Calculated properties

| formula | symmetry | system | method | remark | volume [A^3/atom] | expt. |
|---|---|---|---|---|---|---|
| MoGe | No. 198 | - | MACE-MPA-0 (machine-learned potential) | - | 16 | - |
| W2C | P-31m | - | PET-OMAD-S (machine-learned potential) | - | 12 | - |
| Ge | - | under 1.5 GPa | PET-OMAD-S (machine-learned potential) | - | 22 | Ge (Fd-3m) at ambient pressure: volume = 22.63 Å³/atom (298 K, diffraction) |
| MgCoO$_2$ | No. 31 | - | rigid-ion Morse (force field) | not the ground state | 12 | - |
| CdMnTe$_2$ | No. 164 | - | GGA-PBEsol | not the ground state | 25 | - |
| Pb2AlNbO6 | P4/mmm | +2% uniaxial strain along [110] | PET-MAD-S 1.6 (machine-learned potential) | - | 12 | - |
| CoNi$_3$Ge$_2$Si$_2$ | No. 6 | - | GGA-PBE | - | 13 | - |
| CoNiGeSi | Pmm2 | - | PET-OMat-S (machine-learned potential) | - | 12 | - |